Formula	Space group	System	Theory	Result	experiment
wurtzite ZnO	P6_3mc	-	PBEsol	second-order elastic constant C33 213.8 GPa; second-order elastic constant C44 36.28 GPa; VRH Poisson's ratio 0.372; aggregate compressional wave velocity VP 5.925 km/s; transverse wave speed cT in a polycrystalline solid 2.673 km/s; Debye characteristic temperature from elastic data 393.6 K	C33 = 210.9 GPa (single crystal), C44 = 42.5 GPa (hexagonal, single crystal, 293 K), Poisson's ratio = 0.35, longitudinal speed of sound = 6.4 km/s (zincite), transverse speed of sound = 2.84 km/s (293 K), Debye temperature = 414 K (calorimetric, T→0 limit from published cryogenic heat capacities)
NbCu4Li3O8	C2/m	-	PBEsol	minimum distance from O to its nearest neighbors 1.947 Å; maximum first-shell O–neighbour separation r_max 2.185 Å	-
Sn2GePb	P-4m2	-	PBEsol	lowest q = 0 optical phonon frequency ν_opt (minus sign if imaginary) 30.44 cm-1	-
Cd7S5Se2	R3m	+2% uniaxial strain along [1-100]	Stillinger-Weber (force field)	volume per atom 25.9 Å^3/atom	-
SiO2	C2/c	+1.5% uniaxial strain along [001]	PBE	maximum first-shell O–neighbour separation r_max 1.627 Å	-
Sr2ZrTiO6	I4/m	-	PBEsol	volume per atom 12.7 Å^3/atom	-
Cd5S4Te	R3m	-1.5% uniaxial strain along [0001]	PBEsol	a-axis lattice constant 4.230 Å; c lattice constant 51.02 Å; ρ_calc 5.153 g cm⁻³; mean nearest-neighbor separation 2.541 Å; minimum distance from Te to its nearest neighbors 2.728 Å; maximum first-shell Te–neighbour separation r_max 2.791 Å	-
ZrHf5N6	P4/mmm	-	MACE-MPA-0 (machine-learned potential)	bulk modulus B0 277 GPa	-